Calculated properties

* Li4AsH [I41/a], -2.25% uniaxial strain along [001], other dimensions held: r2SCAN+D3(BJ)-ATM ε(0) 19.5
* Ge<sub>3</sub>Hf<sub>3</sub>N<sub>8</sub> [R3]: DFT (PBE) E<sub>f</sub> -0.60 eV atom⁻¹
* GaIn<sub>2</sub>O<sub>6</sub>Sc [R3]: DFT (r2SCAN) (remark: doubtful) directionally averaged hole effective mass (harmonic mean) 1.932 m_0
* Co1 Na3 O4 Tl3 [P6_3mc]: DFT (r2SCAN) net spin moment 0.27 μB/atom
* Pt4S3Se5 [P3m1]: PET-MAD-S 1.6 (machine-learned potential) (remark: doubtful: it includes the strain energy of another functional's geometry) E<sub>f</sub> -0.44 eV atom⁻¹
* NbWGeSi3 [Amm2, No. 38], ε_biax = +2.4% in the (100) plane: DFT (PBEsol) distance from Nb to its farthest first-shell neighbor 2.764 Å, out-of-plane strain ε<sub>⊥</sub> for the (100) orientation -0.705 %
* Al<sub>3</sub>Co [R-3m]: MACE-MPA-0 (machine-learned potential) volume 14.2 Å³ per atom
* LaNaO<sub>6</sub>Pb<sub>2</sub> [P4/mmm]: DFT (PBEsol) volume 14.9 Å³ per atom
* ordered Ba<sub>0.5</sub>Ca<sub>0.5</sub>TiO<sub>3</sub> [Fm-3m], under biaxial strain of -1.5% in the (111) plane: r2SCAN+SOC (remark: doubtful: the result may have an error that comes from the set-up or the analysis) directionally averaged hole effective mass (harmonic mean) 1.168 m_0
* Ta2S5 [C2/m], at 0.5 GPa: DFT (PBEsol) volume 24.7 Å³ per atom
* ordered Mg<sub>0.125</sub>Cd<sub>0.875</sub>S<sub>0.75</sub>Se<sub>0.25</sub> [P3m1]: PET-MAD-S 1.6 (machine-learned potential) (remark: without LO-TO splitting) top zone-centre optical mode 369 1/cm
* As<sub>2</sub>CCa<sub>2</sub>Sc<sub>2</sub> [P-6m2], +1.2% uniaxial deformation along [0001]: DFT (r2SCAN) (remark: without LO-TO splitting) top zone-centre optical mode 383 1/cm
* O<sub>6</sub>SnSr<sub>2</sub>Zr [I4/m], under biaxial strain of +2.25% in the (001) plane: rigid-ion Morse (force field) volume 14.2 Å³ per atom
* ordered ZnS<sub>0.5</sub>Se<sub>0.5</sub> [Pmc2<sub>1</sub>]: Stillinger-Weber (force field) volume 21.5 Å³ per atom
* ordered Hg<sub>0.25</sub>Cd<sub>0.75</sub>S<sub>0.5</sub>Se<sub>0.5</sub> [P3m1], under biaxial strain of +1% in the (0001) plane: DFT (r2SCAN) cell parameter a 4.305 Å, cell parameter along the c axis 13.77 Å, mass density 5.710 g cm⁻³, mean NN distance 2.600 Å, shortest Se–neighbor distance in the first coordination shell 2.644 Å, distance from Se to its farthest first-shell neighbor 2.669 Å
* N<sub>3</sub>Ta<sub>2</sub>Ti [I4/mmm]: DFT (PBEsol) E<sub>f</sub> -1.39 eV atom⁻¹
* zirconium nitride bromide (ZrNBr), sheet: DFT (PBE) (remark: without LO-TO splitting) top zone-centre optical mode 626 1/cm
* NaAuRe2O8 [I-4]: DFT (PBEsol) E<sub>f</sub> -1.42 eV atom⁻¹
* Sc4Ga3PN8 [Pm]: DFT (r2SCAN) N(E) within ~0.4 eV of E<sub>F</sub> 0.140 states/eV per atom
* ordered Si<sub>1.5</sub>Ge<sub>0.5</sub>C [Imm2], under biaxial strain of -1% in the (001) plane: DFT (LDA) N(E) within ~0.2 eV of E<sub>F</sub> 0.126 states/eV per atom
* CNb<sub>2</sub>Si [P4/mmm]: DFT (PBE) N(E) within ~0.2 eV of E<sub>F</sub> 0.528 states/eV per atom, avg. Fermi velocity v<sub>F</sub> 5.656 10⁵ m/s
* Al<sub>2</sub>InMn<sub>3</sub>O<sub>9</sub> [Cmc2<sub>1</sub>]: DFT (r2SCAN) highest spin magnetic moment among all atomic sites 3.580 Bohr magnetons
* CaSc2NbO6 [R32]: DFT (PBEsol) volume 12.1 Å³ per atom
* FeNbS4 [P-6m2]: rVV10 bulk elastic modulus 51 GPa
* silica (SiO<sub>2</sub>) [C2]: DFT (r2SCAN) calculated min. direct gap 6.539 eV [measured: SiO2 (P42/mnm): optical gap = 8.75 eV (single crystal, 290 K, optical absorption threshold)]
* MgHgO2 [P3m1]: DFT (PBE) bulk elastic modulus 90 GPa
* Fe<sub>2</sub>MnNi<sub>3</sub> [P4/mmm], under biaxial strain of -1% in the (001) plane: rSCAN net spin moment 1.79 μB/atom
* MoN<sub>2</sub>Zr [P-6m2], under biaxial strain of -0.75% in the (0001) plane: DFT (PBE) volume 11.1 Å³ per atom
* Pb2BiTaO6 [Amm2], +2.25% shear strain between [001] and [100]: hybrid DFT (HSE06) calculated min. direct gap 2.842 eV
* Cd<sub>5</sub>SSe<sub>5</sub>Zn [Cm], +2.4% uniaxial deformation along [010]: HSE06@PBE calculated min. direct gap 1.426 eV
* germanium difluoride (GeF<sub>2</sub>) [Pnma]: PBE0@PBE (remark: doubtful: the step to a band edge, which was taken from another method's bands, may not hold here) calculated band gap 5.97 eV
* TlPbI3 [Pm-3m]: DFT (PBE) CBM effective mass 0.17 m_0